DFT results

rhombohedral Mn4Sc3HfTi8O24 (R3), double counting: fixed, kelvin: 600; PBEsol+DMFT at 600 K with a fixed double counting, paramagnetic; DMFT-calculated electronic gap of the paramagnet: 0.0 eV; largest long-lived local moment along one axis in paramagnetic DMFT: 4.76 μB; max. local √⟨m_z²⟩ (DMFT): 4.79 μB
monoclinic GeSi11As (Cm), P-for-Si substitution (P_Si); derived from HSE06, and from a hydrogen-like model (on r2SCAN's band mass), and from the study of a defect (r2SCAN, against HSE06's band edges); E_f(ionized donor, E_F = E_CBM): -0.33 eV
tetragonal HfGe2O6 (P42/mnm); r2SCAN; theoretical density: 7.46 g cm⁻³; E_compound − E_competing phases: 104 meV per atom; cohesive energy: 5.85 eV per atom
rhombohedral CeCuZn7Co15S32 (R3m); r2SCAN; formation energy per atom: -0.69 eV per atom
tetragonal LiZnAsS4 (I-4); r2SCAN; magnetization M: 0.00 μB per atom
rhombohedral AuRhS2 (R-3m); HSE06; theoretical lowest direct bandgap: 2.32 eV; theoretical band gap in the presence of spin-orbit coupling: 1.53 eV
famatinite In0.25Ga0.75As (211); r2SCAN+rVV10; surface energy per unit area: 0.92 J m-2
tetragonal TaNb2O6 (103) (P-421m); r2SCAN; surface energy per unit area: 1.22 J m-2
tetragonal UNi2P2 (I4/mmm); r2SCAN; theoretical band-gap energy: 0.00 eV
Sn2(AsO4)(PO4)(OH)2·2H2O (P-1); r2SCAN; magnetization M: 0.00 μB per atom
monoclinic Fe4Ni5 (C2/m); r2SCAN; shear elastic modulus: 74 GPa; elastic modulus: 197 GPa
trigonal Sr2Mg12Mn4Rh9Pd8 (P-3m1), orbitals: Mg Mn Pd Rh Sr; r2SCAN+rVV10; Mg s contribution to the DOS at the Fermi level of the freestanding layer: 10 %; Mn s contribution to the DOS at the Fermi level of the freestanding layer: 3 %; monolayer Mn(d) PDOS fraction at E_F: 8 %; Pd s contribution to the DOS at the Fermi level of the freestanding layer: 7 %; monolayer Pd(d) PDOS fraction at E_F: 6 %; Rh s contribution to the DOS at the Fermi level of the freestanding layer: 6 %
orthorhombic RbCdCl3 (Pnma), carriers: electrons; a thermal average over PBEsol's bands (fitted to HSE06's); electron conductivity effective mass (HSE06): 0.359 m0
monoclinic Y2Ti2Si2O11 (P21/c); r2SCAN; B_0: 119 GPa
NaHf5Ta3Sb4S24 (P312); r2SCAN; formation energy per atom: -1.16 eV per atom
orthorhombic ordered In0.8Ga0.2As (Imm2); r2SCAN+rVV10; magnetization M: 0.00 μB per atom
Y2TaGeC2 (P63/mmc); r2SCAN; magnetization M: 0.00 μB per atom
Hf8Cd2Al2N5 (R3m); r2SCAN; formation energy per atom: -1.24 eV per atom
orthorhombic CrRuB8 (P21212); r2SCAN; maximum on-site magnetic moment: 0.86 μB; saturation magnetic polarisation J_s: 0.00 T; absolute spin polarisation at the Fermi level: 0.00 %; energy advantage of parallel spin alignment over the best alternative arrangement: -11 meV per magnetic atom
trigonal Si4O7 (P32); HSE06; volume per atom: 12.9 Å3/atom
triclinic ScGa3O6 (P-1); HSE06; volume per atom: 11.2 Å3/atom
triclinic ScVO4 (P-1); r2SCAN+rVV10; magnetization M: 0.00 μB per atom
calcite-type AlBO3; r2SCAN+rVV10; theoretical density: 3.62 g cm⁻³; E_compound − E_competing phases: -21 meV per atom; cohesive energy: 6.73 eV per atom
orthorhombic Be2BPN4 (C2221); DD-r2SCANH; theoretical band-gap energy: 7.06 eV
orthorhombic MgRe2N4 (Pbcn), elements: metals; r2SCAN; lowest antisite pair formation energy: 7.71 eV
monoclinic La2LuThN4 (P2/m); r2SCAN; theoretical band-gap energy: 0.00 eV
HfTaN3 (Ibca); HSE06; theoretical band-gap energy: 1.68 eV
monoclinic LiGeO2F (Pm); r2SCAN; B_0: 156 GPa
Ba3ZnRuIrO9 (P-3m1); r2SCAN+rVV10; volume per atom: 13.5 Å3/atom
orthorhombic LaCrSi2 (Cmcm); r2SCAN; formation energy per atom: -0.60 eV per atom
stillwellite-type LaSiBO5 (P31); r2SCAN; volume per atom: 11.5 Å3/atom; vs experiment: volume = 11.33 Å³/atom (diffraction)
rhombohedral Ca4Ga2As2S3 (R-3m); r2SCAN; formation energy per atom: -1.69 eV per atom